Calculated properties

Li3SrMnN3 (space group R-3) by PBE -> highest magnetic moment on any atom 1.43 Bohr magnetons, magnetization 0.00 T, energetic preference for ferromagnetism over the lowest-lying alternative ordering -98 meV per magnetic atom
zirconium cobalt (ZrCo) (space group Cmcm) by r2SCAN -> highest magnetic moment on any atom 0.98 Bohr magnetons, magnetization 0.00 T, absolute DOS spin polarization at E_F 0.0 %, energetic preference for ferromagnetism over the lowest-lying alternative ordering -48 meV per magnetic atom
Ce2Fe4SiP3 (space group P4mm) by r2SCAN (remark: the magnetic order is undecided) -> highest magnetic moment on any atom 1.53 Bohr magnetons, magnetization 0.09 T, absolute DOS spin polarization at E_F 19 %, energetic preference for ferromagnetism over the lowest-lying alternative ordering -16 meV per magnetic atom
Li2NiMoO4 (space group P2/c) by r²SCAN+U -> highest magnetic moment on any atom 1.66 Bohr magnetons, magnetization 0.00 T, energetic preference for ferromagnetism over the lowest-lying alternative ordering -34.1 meV per magnetic atom
NaCuFe2O4 (space group P21) by r2SCAN -> highest magnetic moment on any atom 3.49 Bohr magnetons, magnetization 0.00 T, energetic preference for ferromagnetism over the lowest-lying alternative ordering -357 meV per magnetic atom
Li2Fe4GeAs3 (space group P4mm) by r2SCAN -> highest magnetic moment on any atom 2.78 Bohr magnetons, magnetization 0.00 T, absolute DOS spin polarization at E_F 0.0 %, energetic preference for ferromagnetism over the lowest-lying alternative ordering -121 meV per magnetic atom
lithium iron arsenide (LiFeAs) (space group I-4m2) by r2SCAN -> highest magnetic moment on any atom 3.13 Bohr magnetons, magnetization 0.00 T, energetic preference for ferromagnetism over the lowest-lying alternative ordering -182.8 meV per magnetic atom
Mn2Os (space group Pnma) by r2SCAN -> highest magnetic moment on any atom 3.44 Bohr magnetons, energetic preference for ferromagnetism over the lowest-lying alternative ordering -315 meV per magnetic atom
CsNiO2 (space group P-1) by r²SCAN+U (remark: the magnetic order is undecided) -> highest magnetic moment on any atom 1.80 Bohr magnetons, magnetization 0.00 T, energetic preference for ferromagnetism over the lowest-lying alternative ordering -10 meV per magnetic atom
Y2PtSi2 (space group P63/mmc) by r2SCAN -> highest magnetic moment on any atom 0.09 Bohr magnetons, magnetization 0.05 T, absolute DOS spin polarization at E_F 17 %, energetic preference for ferromagnetism over the lowest-lying alternative ordering 8 meV per magnetic atom
MnHf2Te2 (space group I4/mmm) by r²SCAN+rVV10 -> highest magnetic moment on any atom 3.79 Bohr magnetons, magnetization 0.00 T, absolute DOS spin polarization at E_F 0.0 %, energetic preference for ferromagnetism over the lowest-lying alternative ordering -7 meV per magnetic atom
CoMoCl6 (space group P1) by r²SCAN+U+rVV10 (remark: the magnetic order is undecided) -> highest magnetic moment on any atom 2.65 Bohr magnetons, magnetization 0.06 T, energetic preference for ferromagnetism over the lowest-lying alternative ordering -11 meV per magnetic atom
V5InC4 (space group R-3m) by r2SCAN -> highest magnetic moment on any atom 0.26 Bohr magnetons, magnetization 0.09 T, absolute DOS spin polarization at E_F 31 %, energetic preference for ferromagnetism over the lowest-lying alternative ordering 2 meV per magnetic atom
GdGa2 (space group I41/amd) by r2SCAN -> highest magnetic moment on any atom 7.17 Bohr magnetons, magnetization 0.00 T, absolute DOS spin polarization at E_F 0.0 %, energetic preference for ferromagnetism over the lowest-lying alternative ordering -9 meV per magnetic atom
KSrRuO4 (space group Cmcm) by r2SCAN -> highest magnetic moment on any atom 1.34 Bohr magnetons, magnetization 0.00 T, energetic preference for ferromagnetism over the lowest-lying alternative ordering -112 meV per magnetic atom
LuThBi (space group I4/mmm) by r²SCAN+rVV10 (remark: the magnetic order is undecided) -> highest magnetic moment on any atom 0.21 Bohr magnetons, magnetization 0.00 T, absolute DOS spin polarization at E_F 0.0 %, energetic preference for ferromagnetism over the lowest-lying alternative ordering -3 meV per magnetic atom
CsHgMnCl5 (space group Imma) by r²SCAN+rVV10 -> highest magnetic moment on any atom 4.35 Bohr magnetons, magnetization 0.00 T, energetic preference for ferromagnetism over the lowest-lying alternative ordering -44 meV per magnetic atom
Pr2Ti2O3Se2 (space group I4/mmm) by r2SCAN (remark: 4f moments left out) -> highest magnetic moment on any atom 0.85 Bohr magnetons, magnetization 0.00 T, absolute DOS spin polarization at E_F 0.0 %, energetic preference for ferromagnetism over the lowest-lying alternative ordering -108 meV per magnetic atom
MnMo2O4 (space group P2) by r2SCAN -> highest magnetic moment on any atom 3.88 Bohr magnetons, magnetization 0.00 T, energetic preference for ferromagnetism over the lowest-lying alternative ordering -416 meV per magnetic atom
PbCuO2Br (space group P21/m) by r²SCANh -> highest magnetic moment on any atom 0.10 Bohr magnetons, magnetization 0.03 T
U4Be2C3 (space group R-3m) by r2SCAN (remark: the magnetic order is undecided) -> highest magnetic moment on any atom 0.38 Bohr magnetons, magnetization 0.15 T, absolute DOS spin polarization at E_F 2 %, energetic preference for ferromagnetism over the lowest-lying alternative ordering 0.1 meV per magnetic atom
KCrF3 (space group C2/m) by r²SCAN+U -> highest magnetic moment on any atom 3.11 Bohr magnetons, magnetization 0.00 T, energetic preference for ferromagnetism over the lowest-lying alternative ordering -2 meV per magnetic atom [expt.: ordered moment 3.34 μB (for Cr, at 10 K, by neutron diffraction, on a polycrystal)]
Hg3MnSe4 (space group Pmn21) by r2SCAN -> highest magnetic moment on any atom 4.27 Bohr magnetons, magnetization 0.00 T, absolute DOS spin polarization at E_F 0.0 %, energetic preference for ferromagnetism over the lowest-lying alternative ordering -11 meV per magnetic atom
CaFe2S4 (space group I422) by r2SCAN -> highest magnetic moment on any atom 3.29 Bohr magnetons, magnetization 0.00 T